formula & symmetry & system & theory & remark & result & measured \\
\hline
ErP & Fm$\bar{3}$m & +1.2% isotropic strain within the (110) plane & DFT-r2SCAN & not the ground state & V/N 22.6 Å^3/atom & - \\
Cr$_2$BiTe$_6$ & P$\bar{3}$1m & - & r2SCAN+rVV10 & - & average DOS within approximately ±0.2 eV of the Fermi level 0.521 states/eV per atom; spin polarization P close to the Fermi level -3.74 %; largest local spin magnetic moment μ$_{spin}$ 3.124 Bohr magnetons & - \\
LuYMg$_6$ & P4/mmm & with the lattice vectors of LuYIn$_6$ & LAK & doubtful & average DOS within approximately ±0.2 eV of the Fermi level 0.728 states/eV per atom & - \\
V$_4$Ru$_3$Co & P4/mmm & - & AM05 & - & calculated energy gap 0.00 eV & - \\
Zn$_7$PbSe$_7$Te & P3m1 & - & DFT-r2SCAN & - & hole effective mass (harmonic mean over directions) 0.364 m_e & - \\
NiAs-type PtSn & - & - & DFT (LDA) & - & average DOS within approximately ±0.2 eV of the Fermi level 0.388 states/eV per atom; mean Fermi speed 9.231 10⁵ m/s & - \\
Al$_7$P$_2$As$_2$Sb$_3$ & R3m & - & DFT-r2SCAN & - & formation enthalpy -0.43 eV/atom & - \\
PS$_2$ & P$\bar{3}$m1 & - & HSE06+D3(BJ) & - & V/N 16.6 Å^3/atom & - \\
Sr$_3$Sb$_2$O$_8$ & R$\bar{3}$m & - & mTASK & - & conduction-band effective mass 0.52 m_e & - \\
BaFeSb$_2$O$_6$ & R3 & - & HSE12s & - & calculated energy gap 1.28 eV & - \\
fcc Al & - & +2.25% shear, axes [001] and [110] & PBEsol+D3(BJ) & - & average DOS within approximately ±0.2 eV of the Fermi level 0.374 states/eV per atom; mean Fermi speed 14.72 10⁵ m/s; strain energy per atom 1.327 meV atom⁻¹; shear component of the stress tensor 1.292 GPa & - \\
wurtzite GaP & P6$_3$mc & +1.12% shear, axes [1$\bar{1}$00] and [11$\bar{2}$0] & DFT-r2SCAN & - & hole effective mass (harmonic mean over directions) 0.295 m_e; strain energy per atom 0.460 meV atom⁻¹; shear component of the stress tensor 0.665 GPa & unstrained GaP (zincblende, F-43m): hole mass = 0.5 m_e (300 K) \\
V2Se3Te & R3m & - & DFT (LDA) & - & average DOS within approximately ±0.2 eV of the Fermi level 0.486 states/eV per atom; spin polarization P close to the Fermi level -52.06 %; largest local spin magnetic moment μ$_{spin}$ 0.930 Bohr magnetons & - \\
C$_4$H$_{10}$Cl$_2$N$_{10}$Zn & C2/c & +1.2% isotropic strain within the (001) plane & rVV10 & doubtful & hole effective mass (harmonic mean over directions) 7.053 m_e & - \\
SrPb3Po4 & Pm-3m & - & DFT-r2SCAN & - & compression modulus 37 GPa & - \\
Ni$_8$Si & I4/mmm & - & PBEsol+SOC & - & net spin moment 0.27 μB per atom & - \\
MgGaF5 & P-1 & - & PET-MAD-S 1.6 (machine-learned potential) & without LO-TO splitting & top zone-centre optical mode 894 cm⁻¹ & - \\
cubic InP & F$\bar{4}$3m & - & DFT-PBEsol & - & calculated energy gap 0.59 eV & band gap = 1.35 eV (300 K) \\
Y$_2$Si$_2$O$_7$ & Fd$\bar{3}$m & - & MACE-MPA-0 (machine-learned potential) & - & lowest zone-center optical phonon frequency (negative if imaginary) 71.77 cm⁻¹ & - \\
R-phase BiFeO$_3$ & - & +1.8% shear, axes [1$\bar{1}$00] and [11$\bar{2}$0] & r2SCAN0 & - & calculated direct band gap 4.783 eV; largest local spin magnetic moment μ$_{spin}$ 4.154 Bohr magnetons & unstrained BiFeO3 (rhombohedrally distorted perovskite, R3c): ordered moment = 4.11 μB (single crystal, for Fe) \\
SnSO3 & P21/m & - & DFT-PBEsol & - & lowest zone-center optical phonon frequency (negative if imaginary) 59.87 cm⁻¹; average ε$_∞$ 4.574; directionally averaged long-wavelength refractive index 2.139 & - \\
AsOF & Cc & at 4 GPa & HSE06+D3 & - & conduction-band effective mass 0.74 m_e & - \\
IrCr2PO8 & Cmmm & - & MACE-MPA-0 (machine-learned potential) & - & compression modulus 218 GPa & - \\
CoIrNi$_2$Cu$_2$ & C2/m & - & MACE-MPA-0 (machine-learned potential) & - & lowest zone-center optical phonon frequency (negative if imaginary) 87.85 cm⁻¹ & - \\